Calculated properties

Calculations on GaAl<sub>2</sub>Sb<sub>3</sub> (C222, No. 21) with PET-OMAD-S (machine-learned potential) (remark: without LO-TO splitting) yield an ω<sub>max</sub>(Γ) of 328 cm-1. Calculations on Ag<sub>2</sub>TlPBr<sub>6</sub> (R-3, No. 148) with r²SCAN (remark: without LO-TO splitting) yield an ω<sub>max</sub>(Γ) of 226 cm-1. Calculations on TaCo<sub>2</sub>In (Fm-3m, No. 225) with HSE (remark: without LO-TO splitting) yield an ω<sub>max</sub>(Γ) of 213 cm-1. Calculations on La2AgCu (P4/mmm) with PET-OMat-S (machine-learned potential) (remark: without LO-TO splitting) yield an ω<sub>max</sub>(Γ) of 104 cm-1. Calculations on InSn (P4/mmm, No. 123) (external pressure of 3 GPa) with HSE (remark: without LO-TO splitting) yield an ω<sub>max</sub>(Γ) of 97 cm-1. Calculations on NbW<sub>2</sub>Mo<sub>5</sub> (I4/mmm, No. 139) with PET-OMAD-S (machine-learned potential) (remark: without LO-TO splitting) yield an ω<sub>max</sub>(Γ) of 270 cm-1. With GGA-PBEsol, we obtain for YPt (P6<sub>3</sub>/mmc, No. 194) (remark: without LO-TO splitting) an ω<sub>max</sub>(Γ) of 185 cm-1. Experimentally, Si0.5Ge0.5 (diamond-type random alloy, Fd-3m) has a highest zone-centre phonon of 490 cm⁻¹ (film, 300 K, Raman scattering). With B3LYP, we obtain for ordered Si<sub>0.5</sub>Ge<sub>0.5</sub> (P3m1, No. 156) (external pressure of 6 GPa) (remark: without LO-TO splitting) an ω<sub>max</sub>(Γ) of 437 cm-1. Calculations on ZrRu3C (Pm-3m) with r²SCAN (remark: without LO-TO splitting) yield an ω<sub>max</sub>(Γ) of 505 cm-1. Calculations on AgCu<sub>2</sub>SbTe<sub>4</sub> (I-42m, No. 121) with r²SCAN (remark: without LO-TO splitting) yield an ω<sub>max</sub>(Γ) of 172 cm-1. Calculations on NaSr2LaSe4 (P2/m) with r²SCAN (remark: without LO-TO splitting) yield an ω<sub>max</sub>(Γ) of 179 cm-1. With CHGNet 0.3.0 (machine-learned potential), we obtain for Zr<sub>3</sub>MnO (Pm-3m, No. 221) (-3% axial strain along [110] at fixed cross-section) (remark: without LO-TO splitting) an ω<sub>max</sub>(Γ) of 419 cm-1.